DFT results

crystal & space group & case & theory & remark & result & experiment \\
\hline
Ba2RuNbO6 & P4/mmm, #123 & P4/mmm chemical order, 33% hetero-pairs & BEEF-vdW & - & density of states within about 0.4 eV of the Fermi energy 0.297 states/eV per atom; near-EF spin polarization -27.65 %; largest local spin magnetic moment μ_spin 0.813 μB & - \\
Nb5Mn & P4/mmm, #123 & uniaxial [100] strain of +1% & MS-B86bl & - & calculated VBM–CBM gap 0.00 eV & - \\
Rb2TeCl4I2 & I4/m, #87 & fixed Cs2TeCl4I2 cell & PET-OMat-S (machine-learned potential) & - & bulk modulus 3 GPa & - \\
beta-SnS & Cmcm, #63 & - & TASK & - & calculated VBM–CBM gap 0.82 eV & SnS (orthorhombic, Pnma): band gap = 1.1 eV (approximate) \\
Ta5Ag3 & C2/m, #12 & +1.6% (010) biaxial strain & EAM (force field) & - & mean atomic volume 18.5 Å3/atom & - \\
BaMoO4 & I4_1/a, #88 & at a pressure of 16 GPa & DSH & - & calculated min. direct gap 6.718 eV & BaMoO4 (scheelite, I41/a) at ambient pressure: optical gap = 4.5 eV (powder, ball-milled 5 h at 500 rpm, crystallite size 24 nm, UV-Vis absorption) \\
Au5Cu3 & I4mm & - & SCAN+rVV10 & - & mean atomic volume 14.9 Å3/atom & - \\
Ca2Zn3S3Te2 & R3m, #160 & - & B3LYP & - & calculated min. direct gap 1.769 eV & - \\
Hf2TaWC4 & C2/m, #12 & - & SevenNet-0 (machine-learned potential) & without LO-TO splitting & highest-frequency Γ mode without LO–TO splitting 647 cm^-1 & - \\
MnGeSe4 & P2/m & spins alternating (100) planes & rev-vdW-DF2 & - & volumetric mass density 5.684 g/cm3; average distance from each atom to its closest neighbor 2.478 Å & - \\
NbAlMo6 & P4/mmm, #123 & - & PBEsol & - & mean atomic volume 15.5 Å3/atom & - \\
Cs2LuInI6 & I4/mmm & - & SevenNet-l3i5+D3(BJ) (machine-learned potential) & - & mean atomic volume 48.6 Å3/atom & - \\
Ti12CO3N2 & Cmm2, #35 & - & vdW-DF2 & - & density of states within about 0.4 eV of the Fermi energy 0.590 states/eV per atom & - \\
MgZn4Se4Te & R3m, #160 & - & MACE-MPA-0+D3(BJ) (machine-learned potential) & - & heat of formation -0.67 eV per atom & - \\
Lu2ZnPtO6 & C2/m, #12 & fixed La2ZnPtO6 cell & r²SCAN & - & conduction-band effective mass 2.12 m₀ & - \\
HfTiNbGa & P4mm, #99 & fixed HfTiNbSn cell & PBEsol & - & θD^el 257.6 K & - \\
CaYSeS & P4mm & - & r2SCAN+SOC & - & density of states within about 0.2 eV of the Fermi energy 0.271 states/eV per atom & - \\
C18H14O2Te2 & P-1 & - & HSE06+D3(BJ) & - & calculated VBM–CBM gap 1.27 eV & - \\
wurtzite ZnS & P63mc & - & CHGNet 0.3.0 (machine-learned potential) & - & lowest zone-centre optic mode frequency (negative when imaginary) 81.65 cm^-1 & - \\
GaBN2 & Pmma & - & rev-vdW-DF2 & - & mean atomic volume 11.9 Å3/atom & - \\
AuSi & P63/mmc & - & optB88-vdW & - & density of states within about 0.2 eV of the Fermi energy 0.374 states/eV per atom; mean carrier speed at the Fermi energy 8.985 10⁵ m/s; modulus of rigidity (Hill average) 15.12 GPa; modulus of elasticity (Hill average) 43.17 GPa; elastic constant C11 125.5 GPa; elastic constant C12 88.69 GPa & - \\
Y3P2Bi & P-3m1 & - & r²SCAN & - & density of states within about 0.4 eV of the Fermi energy 0.206 states/eV per atom & - \\
C12H8O4S4 & C222_1, #20 & -2.4% (001) biaxial strain & rVV10 & - & calculated min. direct gap 1.445 eV & - \\
In3AsSb2 & P-3m1 & - & MN12-SX & - & calculated VBM–CBM gap 0.00 eV & - \\
SeO3 & P-42_1c, #114 & - & rev-vdW-DF2 & - & strong-absorption onset (α = 10 μm⁻¹) 3.049 eV; reflectivity at 589 nm 14.95 %; refractive index at a wavelength of 589 nm 2.261; optical extinction coefficient at a wavelength of 589 nm 0.000; refractive index at a wavelength of 193 nm 2.241; optical extinction coefficient at a wavelength of 193 nm 1.023 & - \\
simple cubic Si & - & +2.25% (001) biaxial strain & AM05 & doubtful: the k-mesh, or the interpolation on it, may be too coarse & energy relative to the unstrained structure 15.34 meV atom⁻¹; mean in-plane normal stress in the tension-positive convention 5.886 GPa & - \\
Mn3Ir4Ga & Pmmm, #47 & - & PBEsol & doubtful & bulk modulus 256 GPa & - \\
Mn2Rh3Ge & P63/mmc & - & PET-OMat-S (machine-learned potential) & not the ground state & elastic constant C44 31.58 GPa; Hill-averaged Poisson ratio 0.344; vL (polycrystal) 5.022 km s⁻¹; isotropic aggregate VS 2.451 km s⁻¹; θD^el 330.6 K & - \\
chalcopyrite ZnGeP2 & - & -1% (110) biaxial strain & GAM & - & mean atomic volume 20.2 Å3/atom & unstrained ZnGeP2 (I-42d): volume = 20.05 Å³/atom (diffraction) \\
Pb3Hf2S7 & I4/mmm, #139 & - & HSE06 & - & heat of formation -0.95 eV per atom & - \\
CuNCO & Cm & +3.6% uniaxial strain along [010], other dimensions held & HSE06 & - & calculated min. direct gap 4.307 eV & - \\
UNi4Zn & F-43m, #216 & +2.4% (001) biaxial strain & r²SCAN & - & reflectivity at 589 nm 60.16 %; refractive index at a wavelength of 589 nm 3.766; optical extinction coefficient at a wavelength of 589 nm 3.885; refractive index at a wavelength of 193 nm 1.355; optical extinction coefficient at a wavelength of 193 nm 2.455 & - \\